GGA-PBEsol gives tetragonal PbTiO3 (P4mm) (+0.8% biaxial strain in the (001) plane) a unit-cell parameter a of 3.906 Å, a c lattice constant of 4.108 Å, a mass per unit volume of 8.029 g/cm³, a mean NN distance of 2.008 Å, a minimum first-shell distance around Pb of 2.521 Å and a distance from Pb to its farthest first-shell neighbor of 2.795 Å. Experimentally, unstrained PbTiO3 (tetragonal perovskite, P4mm) has a = 3.902, c = 4.156 Å (single crystal, 298 K, neutron diffraction). Experimentally, unstrained PbTiO3 (tetragonal, P4mm) has a density of 7.999 g/cm³ (single crystal). GGA-PBE gives ordered WGe0.5Si1.5 (#74) (under 3 GPa pressure) a unit-cell parameter a of 4.585 Å, a unit cell dimension b of 9.182 Å, a c lattice constant of 7.934 Å, a mass per unit volume of 10.43 g/cm³, a mean NN distance of 2.606 Å and a minimum first-shell distance around W of 2.591 Å. GGA-PBE predicts that ordered Ge0.8125Si0.1875 (#8) (uniaxial [010] strain of -1%) has a unit-cell parameter a of 26.48 Å, a unit cell dimension b of 4.001 Å, a c lattice constant of 6.999 Å, a mass per unit volume of 4.625 g/cm³, a mean NN distance of 2.454 Å and a minimum first-shell distance around Si of 2.431 Å. GGA-PBEsol gives MnFe2Pd2Ni7 (P4mm) (-1% biaxial strain in the (001) plane) a unit-cell parameter a of 3.562 Å, a c lattice constant of 10.78 Å, a mass per unit volume of 9.599 g/cm³, a mean NN distance of 2.482 Å, a minimum first-shell distance around Fe of 2.440 Å and a distance from Fe to its farthest first-shell neighbor of 2.579 Å. DFT-LDA gives PdAu2In2Sb (P-4m2) a unit-cell parameter a of 4.482 Å, a c lattice constant of 6.459 Å, a mass per unit volume of 10.90 g/cm³ and a mean NN distance of 2.757 Å. r²SCAN gives zinc silicate-II a unit-cell parameter a of 7.025 Å, a c lattice constant of 6.449 Å, a mass per unit volume of 4.650 g/cm³, a mean NN distance of 1.732 Å, a minimum first-shell distance around Si of 1.639 Å and a distance from Si to its farthest first-shell neighbor of 1.639 Å. In experiments on it, a = 7.007, c = 6.464 Å (diffraction structure refinement). In experiments on Zn2SiO4 (willemite, R-3), the density is 4 g/cm³ (specific gravity of mineral). r²SCAN predicts that the Ag-Cu-Sn compound Ag5CuSn2 (#25) (uniaxial [010] strain of +1%) has a unit-cell parameter a of 4.722 Å, a unit cell dimension b of 5.954 Å, a c lattice constant of 5.163 Å, a mass per unit volume of 9.612 g/cm³, a mean NN distance of 2.896 Å and a minimum first-shell distance around Sn of 2.871 Å. GGA-PBE predicts that K2AgLuCl6 (Fm-3m) (at 2 GPa) has a unit-cell parameter a of 10.38 Å, a mass per unit volume of 3.405 g/cm³, a mean NN distance of 2.782 Å, a minimum first-shell distance around K of 3.671 Å, a distance from K to its farthest first-shell neighbor of 3.671 Å and a volume change of -6.404 %. GGA-PBEsol predicts that the mercury zinc telluride Hg2ZnTe3 (#5) (uniaxial [001] strain of -0.5%) has a unit-cell parameter a of 7.460 Å, a unit cell dimension b of 4.581 Å, a c lattice constant of 9.999 Å, a mass per unit volume of 8.262 g/cm³, a mean NN distance of 2.685 Å and a minimum first-shell distance around Hg of 2.729 Å. DFT-LDA gives hexagonal GaInO3 (#194) ((11-20) in-plane biaxial strain of -3%) a unit-cell parameter a of 3.256 Å, a c lattice constant of 11.59 Å, a mass per unit volume of 7.038 g/cm³, a mean NN distance of 1.942 Å, a minimum first-shell distance around Ga of 1.894 Å and a distance from Ga to its farthest first-shell neighbor of 1.920 Å. Experimentally, unstrained GaInO3 (P63/mmc) has a = 3.31, c = 12.039 Å (diffraction). GGA-PBEsol gives SRO (#74) a unit-cell parameter a of 5.483 Å, a unit cell dimension b of 7.775 Å, a c lattice constant of 5.585 Å, a mass per unit volume of 6.603 g/cm³, a mean NN distance of 2.072 Å and a minimum first-shell distance around Sr of 2.448 Å. Experiment gives SrRuO3 (orthorhombic, Pnma) a density of 6.484 g/cm³. GGA-PBEsol predicts that wurtzite gallium(III) arsenide (#186) ((0001) in-plane biaxial strain of -0.75%) has a unit-cell parameter a of 3.980 Å, a c lattice constant of 6.631 Å, a mass per unit volume of 5.281 g/cm³, a mean NN distance of 2.449 Å, a minimum first-shell distance around Ga of 2.449 Å and a distance from Ga to its farthest first-shell neighbor of 2.469 Å. Experimentally, unstrained GaAs (F-43m) has a density of 5.32 g/cm³ (semi-insulating). Experimentally, unstrained GaAs (P63mc) has a = 3.989, c = 6.564 Å (powder).